Q: What does r2SCAN+rVV10 give for rhombohedral Sn2HfGeO6 [R3, #146]?
A: The atomic volume is 15.7 Å³/atom.

Q: What does DFT-PBEsol give for monoclinic Co5Pd2Ni5 [C2/m, #12] (-1% biaxial strain in the (010) plane)?
A: The atomic volume is 11.0 Å³/atom.

Task: estimate the rMS-RPBEl result for trigonal Ta3MoN2 [P3m1, #156] (+3% biaxial strain in the (0001) plane).
Answer: atomic volume 13.5 Å³/atom

Q: What does optPBE-vdW give for trigonal PbAs [P-3m1, #164]?
A: The atomic volume is 31.7 Å³/atom.

Task: estimate the DFT-HSE06 result for Pd3Se4 [C2/m].
Answer: atomic volume 19.5 Å³/atom

Q: What does DFT-r2SCAN give for AuNiSn [P-62m]?
A: The atomic volume is 16.9 Å³/atom.

Task: estimate the DFT-r2SCAN result for orthorhombic Rh2Pd3Pt3 [C222, #21].
Answer: atomic volume 14.8 Å³/atom

Q: What does DFT (LDA) give for trigonal MgMnTeO6 [P312, #149] (remark: not the ground state)?
A: The atomic volume is 10.3 Å³/atom.

Q: What does BLYP give for monoclinic Mg2C3 (magnesium sesquicarbide) [C2/m, #12]?
A: The atomic volume is 11.3 Å³/atom.

Task: estimate the DFT-r2SCAN result for trigonal Pt4Cu3AgAs8 [P-3m1, #164].
Answer: atomic volume 17.7 Å³/atom

When C4H4N2O3 (P-1) is measured, the volume is 9.08 Å³/atom (150 K, diffraction).
Q: What does r2SCAN+D4 give for C4H4N2O3 [P-1]?
A: The atomic volume is 8.8 Å³/atom.

Q: What does PET-MAD-S 1.6 (machine-learned potential) give for cubic Sc4GeTe3 [Pm-3m, #221]?
A: The atomic volume is 24.4 Å³/atom.